GFN1-xTB (tight binding) gives Ga on the Si site (Ga_Si) (next to 4 C) in tetragonal Si2C (space group I-4m2, tetragonal) (1 out of 20) a DOS near E_F (about ±0.4 eV) of 0.167 states/eV per atom.
HSE06 hybrid DFT predicts that tetragonal CaSnN2 (space group I-42d, tetragonal) has a theoretical widest gap in the density of states around E_F of 2.339 eV and a theoretical ε(lowest unoccupied) − ε(highest occupied) of 2.339 eV. As measured, CaSnN2 (R-3m) has a band gap of 2.3 eV (UV-vis diffuse reflectance).
r2SCAN meta-GGA predicts that the (100) facet of tetragonal Na2MgSnSe4 (space group I-4, tetragonal) (10.3 Å thick) has a γ_surf of 0.40 J/m².
r2SCAN meta-GGA predicts that a neutral Ta-site vacancy (V_Ta) in hexagonal Ti3Ta2Ge3 (space group P63/mcm, hexagonal) (32 atoms per supercell, pure elements as reference) has a formation enthalpy of 1.41 eV.
HSE06 hybrid DFT gives the (100) facet of tetragonal MgZr2As2 (space group P4/mbm, tetragonal) (14.6 Å thick) (remark: doubtful: it includes the strain energy of another functional's geometry) a γ_surf of 1.64 J/m².
MS-B86bl gives orthorhombic AgRh3Ni5 (space group Fmm2, orthorhombic) (remark: doubtful: it includes the strain energy of another functional's geometry) a formation energy from the elements of 0.14 eV/atom.
r2SCAN+rVV10 gives Mn substituting for Au in Au2AgAlTe4 (space group I-42m) (1 in 8) (remark: doubtful: it includes the strain energy of another functional's geometry) an energy of substitution of -1.25 eV.
r2SCAN+D3(BJ) predicts that ZrPtSSe3 (space group Pm) has a theoretical bandgap of 0.44 eV.
r2SCAN meta-GGA gives a neutral Au-site vacancy (V_Au) (next to 8 Au, 1 Ba and 5 Pd) in monoclinic BaPd5Au7 (space group C2, monoclinic) (supercell of 26 atoms) an average outward displacement of the defect's nearest neighbors of -0.040 Å and a displacement d_max of the most displaced host atom of 0.247 Å.
HLE16 gives the (110) facet of cubic K3CrH6 (space group Fm-3m, cubic) (11.9 Å thick) a largest local spin magnetic moment μ_spin of 3.510 μ_B.
DFT (PBEsol) predicts that tetragonal KTaO3 (space group P4mm, tetragonal) has a K_0 of 201 GPa. In the lab, KTaO3 (Pm-3m) shows a bulk modulus of 230 GPa.
EAM (force field) predicts that TiAgAl2 (space group I-4m2) (remark: doubtful: it relaxed to a cell whose proportions differ from the given one's by over 8%) has an elastic constant C44 of 29.19 GPa, a Poisson's ratio ν_H in the Hill approximation of 0.385, a longitudinal acoustic velocity (polycrystalline average) of 4.653 km s⁻¹, a speed of sound (shear waves, polycrystal) of 2.011 km s⁻¹ and a θ_D from the mean sound velocity of 261.4 K.